TiMoN₂ (#9) | GGA-PBEsol | mean atomic volume 9.6 Å^3/atom
Cd₂ZnCl₆ (#12), -0.8% isotropic strain within the (010) plane | DFT-LDA | mean atomic volume 21.5 Å^3/atom
BiTe₃ (#160) | PET-OMat-S (machine-learned potential) | mean atomic volume 33.2 Å^3/atom
Pb₂AlTaO₆ (#123) | rev-vdW-DF2 | mean atomic volume 12.4 Å^3/atom
Sc2HgSe2Te2 (R3m) | PBE+D3(BJ) | mean atomic volume 30.1 Å^3/atom
Mg₂SnSe₂Te (#156), under an applied pressure of 1.5 GPa | WC | mean atomic volume 24.2 Å^3/atom
HfWN₂ (#174), -0.75% isotropic strain within the (0001) plane | GGA-PBE | mean atomic volume 11.5 Å^3/atom
WMo3S8 (Pmm2), +1% biaxial strain in the (010) plane | PBE+D3(BJ) | mean atomic volume 17.6 Å^3/atom
TiFe₃O₆ (#146) | DFT-LDA | mean atomic volume 9.5 Å^3/atom
In5AlP6 (P-4m2) | GGA-PBEsol | mean atomic volume 24.5 Å^3/atom
HfMoN₂ (#164) | GGA-PBE | mean atomic volume 11.0 Å^3/atom
Al₄Te₂SeS (#156) | SevenNet-0+D3(BJ) (machine-learned potential) | mean atomic volume 26.1 Å^3/atom
CsCl-type LaMg | PET-OMAD-S (machine-learned potential) | mean atomic volume 30.0 Å^3/atom; vs lab value: volume 31.05 Å³/atom (diffraction)
AlBN₂ (#51) | rVV10 | mean atomic volume 12.1 Å^3/atom
barium zinc fluoride (#36) | CHGNet 0.3.0 (machine-learned potential) | mean atomic volume 15.8 Å^3/atom; vs lab value: volume 14.79 Å³/atom (10 K, diffraction)
thallium hexafluoroarsenate (#148) | GGA-PBEsol | mean atomic volume 15.3 Å^3/atom